Q: What does DFT (LDA) give for trigonal SnTiS2Te2 (space group P3m1, trigonal) (on the lattice of ZrSnS2Te2)?
A: The theoretical band gap is 0.00 eV.

Task: estimate the PET-MAD-S 1.6 (machine-learned potential) result for tetragonal ordered ZnSn0.5Si0.5P2 (space group I-4, tetragonal).
Answer: lowest optical phonon at the zone centre (negative if imaginary) 95.52 cm⁻¹, mean lattice thermal conductivity at 300 K 23.43 W/(m K), lattice thermal conductivity across the c axis at 300 K 24.34 W/(m K), lattice thermal conductivity along the c axis at 300 K 21.60 W/(m K) and mean lattice thermal conductivity at 300 K with a single isotope of each element 24.73 W/(m K)

Experimentally, HgS (F-43m) has a volume of 25.05 Å³/atom (diffraction).
Task: estimate the DFT-PBEsol result for beta-mercury sulfide.
Answer: volume 25.6 Å³ per atom

Q: What does DFT (r2SCAN) give for LaAuSe2 (space group C2/m) (-1% biaxial strain in the (001) plane)?
A: The longest distance from Se to its first shell of neighbours is 2.418 Å and the strain normal to the (001) plane is 0.916 %.

Q: What does r2SCAN+D3(BJ) give for O1-NiO2 (space group P-3m1) (+1.6% uniaxial strain along [1-100])?
A: The energy relative to the unstrained cell is 2.699 meV/atom and the uniaxial stress, positive in tension is 5.633 GPa.

Task: estimate the DFT (r2SCAN) result for trigonal In3Au2 (space group P-3m1, trigonal) (on the lattice of Ir2In3).
Answer: resistivity times mean free path, ρλ (along c) 10.38 10⁻¹⁶ Ω m²

Task: estimate the DFT-PBEsol result for orthorhombic ordered Al0.5Ga0.5P0.5As0.25Sb0.25 (space group Pmm2, orthorhombic).
Answer: shear modulus (Hill average) 40.88 GPa, Young's modulus (Hill average) 103.1 GPa, highest zone-centre vibration of the computed cell 410.4 cm⁻¹, energy of mixing from Ga4P2AsSb and Al4P2AsSb in the Pmm2 structure 4.115 meV/atom, Poisson's ratio (Hill average) 0.261 and Vickers hardness (empirical estimate) 6.173 GPa

Task: estimate the DFT-PBEsol result for CaYNi2As2 (space group P-3m1).
Answer: energy of formation -0.98 eV per atom

Measurements on Ti2Ga (P63/mmc) find a volume of 16.15 Å³/atom (diffraction).
Q: What does HSEsol give for Ti2Ga (space group P-62m)?
A: The volume is 15.9 Å³ per atom.

Q: What does PET-MAD-S 1.6+D3(BJ) (machine-learned potential) give for triclinic BiSbP2S2 (space group P1, triclinic)?
A: The highest zone-centre vibration of the computed cell is 458.7 cm⁻¹ and the energy of mixing from SbPS and BiPS in the P1 structure is -2.865 meV/atom.

Q: What does DFT (r2SCAN) give for rhombohedral ordered In0.4Al0.6As0.8P0.2 (space group R3m, rhombohedral)?
A: The density is 4.348 g/cm³, the mean distance to the nearest neighbour is 2.479 Å, the lattice constant a is 4.102 Å, the lattice constant c is 50.43 Å and the mean distance from the P site to its 4 nearest neighbours is 2.489 Å.

Q: What does hybrid DFT (HSE06) give for V2ZnCu (space group P4mm) (on the lattice of V2AuCu)?
A: The density of states within about 0.2 eV of the Fermi level is 0.660 states/eV per atom and the mean Fermi velocity is 4.600 10⁵ m/s.

Q: What does optB88-vdW give for tetragonal CdLiPTe4 (space group I-4, tetragonal) (-2.4% uniaxial strain along [110])?
A: The energy relative to the unstrained cell is 0.899 meV/atom and the uniaxial stress, positive in tension is -0.347 GPa.

Q: What does M06-SX give for rhombohedral ordered Mg0.5Zn0.5Se0.75Te0.25 (space group R3m, rhombohedral)?
A: The theoretical band gap is 1.91 eV.

Q: What does BLYP give for monoclinic ordered Mg0.5Cd0.5Te0.5S0.5 (space group Pm, monoclinic)?
A: The volume is 32.5 Å³ per atom.

Task: estimate the DFT (r2SCAN) result for monoclinic WSr2BaO6 (space group C2/m, monoclinic).
Answer: mean distance from Ba to its 5 nearest neighbours 2.594 Å and mean distance from Sr to its 5 nearest neighbours 2.524 Å

Task: estimate the MS0 result for cubic PbIrScMg (space group F-43m, cubic).
Answer: energy of formation -0.34 eV per atom

Q: What does DFT-PBEsol give for tetragonal Be2BaAs2 (space group I4/mmm, tetragonal) (remark: without LO-TO splitting)?
A: The top optical phonon is 510 cm⁻¹.

Q: What does HSE03+SOC give for tetragonal AuK5O2Se (space group P4/mmm, tetragonal)?
A: The bulk modulus is 26 GPa.

Task: estimate the DFT (r2SCAN) result for rhombohedral Ge4C (space group R3m, rhombohedral) (+3% biaxial strain in the (0001) plane, other dimensions held).
Answer: lowest optical phonon at the zone centre (negative if imaginary) 54.09 cm⁻¹

Task: estimate the DFT (r2SCAN) result for orthorhombic ordered BaS0.2Se0.8 (space group Immm, orthorhombic).
Answer: longest distance from S to its first shell of neighbours 3.304 Å

Task: estimate the PBEsol+DMFT result for tetragonal Pd3Pt2 (space group I4/mmm, tetragonal) (+0.5% biaxial strain in the (110) plane).
Answer: largest lasting moment of a d shell in the paramagnet 0.103 μB, largest instantaneous moment of a d shell 0.784 μB and mass enhancement of the quasiparticles 1.093

Task: estimate the DFT (r2SCAN) result for rhombohedral Ag3K3Sb2 (space group R-3m, rhombohedral).
Answer: theoretical band gap 1.46 eV

Task: estimate the DFT (LDA) result for Ba4HfSnO8 (space group Cmmm).
Answer: hole mass (harmonic mean over directions) 1.877 m_e

Task: estimate the DFT-PBEsol result for cubic Li2NaP (space group Fm-3m, cubic) (remark: without LO-TO splitting).
Answer: top optical phonon 350 cm⁻¹

Task: estimate the GW (G0W0@HSE06) result for HgSc2Se2Te2 (space group C2) (on the lattice of HgGa2Se2Te2).
Answer: theoretical smallest direct gap 2.604 eV

Task: estimate the hybrid DFT (HSE06) result for orthorhombic Cd3PbSe3Te (space group Pmm2, orthorhombic) (+3% biaxial strain in the (010) plane).
Answer: theoretical band gap 1.64 eV

Task: estimate the evGW0@r2SCAN result for rhombohedral Sn3SeS5 (space group R3, rhombohedral).
Answer: theoretical smallest direct gap 2.550 eV

Task: estimate the DFT-PBEsol result for hexagonal Ni2CuAgO4 (space group P-6m2, hexagonal) (remark: without LO-TO splitting).
Answer: top optical phonon 666 cm⁻¹

Q: What does DFT-PBEsol give for monoclinic ordered SiS0.5Se1.5 (space group C2, monoclinic) (remark: without LO-TO splitting)?
A: The top optical phonon is 498 cm⁻¹.

Task: estimate the DFT (LDA) result for ZnCdO2 (space group P4/mmm) (+3.6% uniaxial strain along [001], other dimensions held).
Answer: density of states within about 0.2 eV of the Fermi level 0.087 states/eV per atom

Task: estimate the HISS+SOC result for tetragonal Ru2LaSiAs (space group I4mm, tetragonal) (at 6 GPa).
Answer: density of states within about 0.2 eV of the Fermi level 0.296 states/eV per atom